Computed values

r2SCAN predicts that Zr2ON2 (space group P1) has an electron density of states mass of 0.71 m_e, an effective density of conduction states at 300 K of 1.5e+19 per cm³, a distance to the next conduction band of 0.58 eV, a hole mass of 2.3 m_e, a hole density of states mass of 4.2 m_e and an effective density of valence states at 300 K of 2.2e+20 per cm³.
r2SCAN predicts that the Ni-Cu-Zn compound Ni4Cu4Zn (space group I4/mmm) has a mean Bader basin volume (Ni) of 11.1 Å³, a mean Bader basin volume (Cu) of 11.1 Å³ and a mean Bader basin volume (Zn) of 11.0 Å³.
r2SCAN+rVV10 predicts that Tl2YGaCl6 (space group R-3) has an electrons per atom (filled shells, Tl 6s) of 2.0, a band centre from the valence band top (filled shells, Tl 6s) of -3.61 eV, an electrons per atom (filled shells, Tl 6p) of 0.6, an electrons per atom (filled shells, Y 4d) of 1.6, an electrons per atom (filled shells, Ga 4s) of 1.9 and a band centre from the valence band top (filled shells, Ga 4s) of -2.37 eV.
r2SCAN predicts that palladium copper boride (Pd3Cu3B) (space group Fd-3m) has a volume of 12.3 Å³ per atom. Experiment gives it a volume of 12.33 Å³/atom (293 K, diffraction).
r2SCAN predicts that the Mg-Pd-Sn compound Mg3PdSn (space group Pmma) has a states at the Fermi level of 0.28 per eV per atom.
r2SCAN gives lithium bismuth iridium oxide (LiBi2IrO6) (space group P21/c) an energy above hull of 7 meV/atom, a cohesive energy of 4.33 eV/atom, a density of 9.36 g/cm³ and a formation energy with spin-orbit coupling of -1.214 eV/atom.
r2SCAN gives the Y-Ru-Pd-Al compound Y2RuPdAl4 (space group Amm2) a nearest neighbours (Pd–Al) of 2.56 Å, a nearest neighbours (Ru–Al) of 2.56 Å, a nearest neighbours (Y–Ru) of 2.81 Å and a nearest neighbours (Y–Pd) of 2.86 Å.
r2SCAN gives the Zr-Mn-Al compound Zr2MnAl (space group P4/mmm) a width of hyperbolic range of 0.00 eV and a mean interband ε2 from 800 to 2500 nm of 48.